{"compound": "PrPd2As2", "space_group": "I4/mmm", "method": "r2SCAN", "volume per atom [Å3/atom]": 19}
{"compound": "Au6SeS2", "space_group": "P4_2/nnm", "method": "r²SCAN+D4", "ΔE_f [eV/atom]": 0.0}
{"compound": "Sr2Co2O5", "space_group": "P4/mbm", "method": "r²SCAN+U", "volume per atom [Å3/atom]": 13, "expt.": "Sr2Co2O5 (Ima2): volume = 13.36 Å³/atom (diffraction)"}
{"compound": "SrScF5", "space_group": "Immm", "method": "r²SCAN+rVV10", "density [g/cm³]": 3.13, "crystal binding energy relative to isolated atoms [eV/atom]": 5.74}
{"compound": "CrThS3", "space_group": "P2_1/m", "method": "r2SCAN", "total magnetic moment per atom [μB per atom]": 0.0}
{"compound": "MgCu3Au6", "space_group": "P4/mmm", "method": "r2SCAN", "shear modulus μ [GPa]": 26, "E-modulus [GPa]": 73}
{"compound": "AsO2 (arsenic dioxide)", "space_group": "Pnma", "method": "r²SCANh", "theoretical direct band gap [eV]": 5.74, "density [g/cm³]": 4.27, "formation energy ΔE_cp relative to the most competing phases [meV atom⁻¹]": -4}
{"compound": "Cs2Cr2HCl5", "space_group": "Cc", "method": "r²SCAN+U+rVV10", "ΔE_f [eV/atom]": -1.5}
{"compound": "Ti5Nb8", "space_group": "I4/m", "method": "PBE", "theoretical energy gap [eV]": 0.0}
{"compound": "K2HgPb4", "space_group": "I-42m", "method": "HSE06", "theoretical direct band gap [eV]": 0.78}
{"compound": "NaTi2SbO6", "space_group": "P4mm", "method": "r²SCAN+U", "volume per atom [Å3/atom]": 13}
{"compound": "V2Al", "space_group": "Immm", "method": "r2SCAN", "density [g/cm³]": 4.96, "formation energy ΔE_cp relative to the most competing phases [meV atom⁻¹]": 29, "crystal binding energy relative to isolated atoms [eV/atom]": 4.57, "DOS(E_F) [per eV per atom]": 0.71}
{"compound": "MgCN3H3", "space_group": "P63/m", "method": "AFQMC on cohesion (with the RPA's size correction)", "AFQMC atomization energy per atom [eV/atom]": 4.35, "correlation fraction of the cohesive energy (E_coh^corr/E_coh) [%]": 37}
{"compound": "Pb2Hg4CdF10", "space_group": "P4/nmm", "method": "r2SCAN", "density [g/cm³]": 8.56, "formation energy ΔE_cp relative to the most competing phases [meV atom⁻¹]": 30, "crystal binding energy relative to isolated atoms [eV/atom]": 2.97}
{"compound": "Na2MnFeH6", "space_group": "P-3m1", "method": "PBE", "total magnetic moment per atom [μB per atom]": 0.0}
{"compound": "K3MoCl5", "space_group": "Cmcm", "method": "r²SCAN+U+rVV10", "ΔE_f [eV/atom]": -1.8}
{"compound": "La3Ti2O4N3", "space_group": "I-4m2", "method": "HSE06", "theoretical direct band gap [eV]": 2.23, "density [g/cm³]": 6.50, "formation energy ΔE_cp relative to the most competing phases [meV atom⁻¹]": 42}
{"compound": "Si", "space_group": "Cmmm", "system": "no spin", "method": "r2SCAN", "incompressibility [GPa]": 92, "expt.": "Si (diamond, Fd-3m): bulk modulus = 97.7 GPa (0 K)"}
{"compound": "CsMnFe3F12", "space_group": "R3m", "method": "r2SCAN", "total magnetic moment per atom [μB per atom]": 0.0}
{"compound": "CeAlSi2", "space_group": "P-3m1", "method": "r2SCAN", "theoretical energy gap [eV]": 0.0}
{"compound": "Li3Ga2BH12", "space_group": "P1", "method": "a learned potential, on a structure that the potential relaxed and DFT didn't", "MLIP-relaxed volume (no DFT relaxation) [Å3/atom]": 10.21, "ML-potential decomposition energy (negative if stable, structure relaxed by the potential and not by DFT) [meV atom⁻¹]": 38}
{"compound": "Au20Te3S7", "space_group": "P2", "method": "HSEsol", "theoretical energy gap [eV]": 0.5}
{"compound": "monoclinic sodium antimony disulfide", "method": "HSE06", "theoretical energy gap [eV]": 1.6, "expt.": "optical gap = 1.73 eV (at room temperature, by diffuse reflectance, on a powder)"}
{"compound": "Cs4NiO5", "space_group": "C2/m", "method": "r²SCAN+U", "theoretical energy gap [eV]": 0.2}
{"compound": "Li2CoSiO4 (lithium cobalt silicate)", "space_group": "I-4", "method": "r²SCAN+U", "volume per atom [Å3/atom]": 10}
{"compound": "Fe3Si4As3", "space_group": "R-3m", "method": "r2SCAN", "volume per atom [Å3/atom]": 13}
{"compound": "GdYZr3N5", "space_group": "Cm", "method": "r2SCAN", "remark": "the magnetic order is undecided", "largest local moment [μB]": 6.87, "volume magnetization μ_0M [T]": 0.62, "modulus of the electron spin polarization P(E_F) [%]": 2, "FM stabilisation energy against the most favourable competing order [meV per magnetic atom]": 2}
{"compound": "Rb3Lu3Te2S4", "space_group": "P-3m1", "method": "PBEsol, at 300 K with vibrations", "atomic volume at room temperature with phonon contributions (PBEsol) [Å3/atom]": 28.59}
{"compound": "(100)-oriented C15 LuIr2 surface", "system": "another cut of the same face", "method": "r2SCAN", "specific surface energy [J m⁻²]": 2.3}
{"compound": "Ho(OH)3 (holmium hydroxide)", "space_group": "R3", "method": "r²SCAN+rVV10", "density [g/cm³]": 4.11, "formation energy ΔE_cp relative to the most competing phases [meV atom⁻¹]": 122, "expt.": "Ho(OH)3 (P63/m): density = 6.02 g/cm³"}
{"compound": "cubic antiperovskite Mg3SbN", "method": "diffusion Monte Carlo on cohesion (with LDA's fixed nodes, against r²SCAN+rVV10)", "cohesive energy correction ΔE_coh from diffusion quantum Monte Carlo [eV/atom]": -0.29}
{"compound": "LiRuB", "space_group": "Fddd", "method": "r2SCAN", "total magnetic moment per atom [μB per atom]": 0.0}